TaPt2 in Immm, at 12 GPa by r²SCAN+SOC => volume 15 Å³ per atom; vs expt.: TaPt2 (Cmcm) at ambient pressure: volume = 15.90 Å³/atom (diffraction)
In3AlAsSb3 in Cm, No. 8 by TASK => electron effective mass 0.06 electron masses
HgMg3Te2Se2 in Cmm2, No. 35 by LDA (remark: doubtful: it includes the strain energy of another functional's geometry) => energy of mixing from HgMg3Se4 and HgMg3Te4 in the P-43m structure 14.17 meV/atom
Hg2Cd4S3Se3 in P3m1 by Stillinger-Weber (force field) => shear modulus (Hill average) 30.29 GPa, Young's modulus (Hill average) 77.52 GPa, elastic constant C11 102.0 GPa, elastic constant C12 39.89 GPa, elastic constant C13 34.87 GPa, elastic constant C33 104.4 GPa
VTl2F4 in I4/mmm, No. 139, +1.6% (001) biaxial strain by r2SCAN => magnetic moment 0.4 μB per atom
RbY2TlS4 in P-6m2, No. 187 by PBEsol => elastic Debye temperature 269.1 K
LaSeO3F in P-1, No. 2, -4.5% uniaxial deformation along [001], cell otherwise fixed by r²SCAN+D4 => computed band gap 4.7 eV
B3PAsSb in Imm2, No. 44, external pressure of 9 GPa by r2SCAN => computed band gap 0.6 eV